Q: What does DFT-HSE06 give for Sr<sub>2</sub>OsBiO<sub>6</sub> (R-3)?
A: The theoretical E<sub>g</sub> is 1.79 eV.

Task: estimate the GW (G₀W₀@r2SCAN) result for SrAu<sub>2</sub>GeO<sub>4</sub> (I222).
Answer: theoretical smallest direct gap 2.542 eV and median optical transition energy 7.230 eV

Task: estimate the HSE06+D3(BJ) result for Mo2S3Se (R3m).
Answer: theoretical E<sub>g</sub> 0.55 eV
Experiment gives Mo2S3Se (alloy, P63/mmc) an optical gap of 1.79 eV (1 layer, photoluminescence).

Q: What does PET-OMat-S (machine-learned potential) give for MnCu<sub>4</sub>Cd<sub>5</sub> (P4/mmm)?
A: The atomic volume is 16.6 Å^3/atom.

Task: estimate the OFR2 result for CaFePtSi2 (I-4m2) (remark: doubtful: it includes the strain energy of another functional's geometry).
Answer: formation energy per atom -0.71 eV/atom

Q: What does HSE12 give for YZrN<sub>2</sub> (P4/mmm)?
A: The theoretical E<sub>g</sub> is 0.00 eV.

Q: What does DFT-r2SCAN give for Ag<sub>2</sub>BaNb<sub>2</sub>O<sub>7</sub> (I4/mmm)?
A: The formation energy per atom is -2.36 eV/atom.

Q: What does HSEsol give for RbTmO2 (R-3m)?
A: The theoretical E<sub>g</sub> is 0.00 eV.

Q: What does DFT-HSE06 give for CuV<sub>3</sub>O<sub>8</sub> (C2/m) ((010) in-plane biaxial strain of -0.5%) (remark: doubtful: the result may have an error that comes from the set-up or the analysis)?
A: The net magnetic moment μ is 0.00 μB/atom.

Task: estimate the DFT (LDA) result for Co<sub>4</sub>PdFe (Pmm2) (remark: doubtful).
Answer: magnetocrystalline anisotropy energy (MAE, easy axis positive) 0.007 meV per atom and MAE per unit volume (positive for easy-axis anisotropy) 0.108 MJ/m³

Task: estimate the PET-MAD-S 1.6 (machine-learned potential) result for BeK<sub>2</sub>F<sub>4</sub> (I-42m).
Answer: atomic volume 17.1 Å^3/atom
Experimentally, BeK2F4 (Pnma) has a volume of 14.41 Å³/atom (diffraction).

Task: estimate the r2SCAN+D3(BJ) result for C<sub>5</sub>H<sub>8</sub>S<sub>3</sub> (C2/c).
Answer: theoretical E<sub>g</sub> 2.46 eV

Task: estimate the MACE-MPA-0 (machine-learned potential) result for CoPd2AuIn2 (P-4m2) (remark: without LO-TO splitting).
Answer: highest phonon wavenumber at q = 0 (without LO–TO splitting) 157 cm⁻¹

Q: What does DFT-PBEsol give for MgCdZn<sub>4</sub>S<sub>2</sub>Se<sub>4</sub> (P1)?
A: The atomic volume is 22.7 Å^3/atom.

Task: estimate the EAM (force field) result for Co4Ni (Immm).
Answer: bulk modulus 220 GPa

Task: estimate the optB88-vdW result for AgAuS (C2/c) (remark: doubtful: it includes the strain energy of another functional's geometry).
Answer: formation energy per atom -0.01 eV/atom

Task: estimate the SevenNet-0+D3(BJ) (machine-learned potential) result for Ti2PdS6 (P-1).
Answer: formation energy per atom -1.05 eV/atom

Task: estimate the DFT-r2SCAN result for SrAgAsS4 (I-4) (remark: doubtful).
Answer: hole effective mass (harmonic mean over directions) 5.967 m_0

Task: estimate the PET-OMat-S (machine-learned potential) result for UBC (Cmcm) (remark: without LO-TO splitting).
Answer: highest phonon wavenumber at q = 0 (without LO–TO splitting) 949 cm⁻¹

Q: What does DFT-r2SCAN give for YScSe (P4/nmm) (cell parameters taken from YScTe)?
A: The C<sub>33</sub> is 70.75 GPa, the C<sub>44</sub> is 33.59 GPa, the polycrystalline Poisson's ratio ν (Hill average) is 0.191, the longitudinal wave velocity of the polycrystalline aggregate is 4.002 km/s, the polycrystalline transverse sound velocity is 2.474 km/s and the Debye temperature from elastic constants is 277.3 K.

Task: estimate the TASK result for C4H10Se (P1) (+0.5% biaxial strain in the (010) plane).
Answer: hole effective mass (harmonic mean over directions) 4.497 m_0

Q: What does PET-OMat-S (machine-learned potential) give for InAl<sub>2</sub>GaP<sub>3</sub>Sb (Ima2)?
A: The formation energy per atom is -0.32 eV/atom.

Task: estimate the DFT-HSE06 result for In<sub>6</sub>Ga<sub>2</sub>N (Fm-3m) (remark: without LO-TO splitting).
Answer: highest phonon wavenumber at q = 0 (without LO–TO splitting) 191 cm⁻¹

Task: estimate the DFT-PBEsol result for Zr<sub>4</sub>Pd<sub>5</sub>In (P4/mmm).
Answer: density of states within about 0.2 eV of the Fermi energy 0.942 states/eV per atom, isotropic shear modulus μ (Hill approximation) 18.86 GPa, VRH-averaged elastic modulus E 54.06 GPa, C<sub>11</sub> 145.8 GPa, C<sub>12</sub> 131.5 GPa and C<sub>13</sub> 132.2 GPa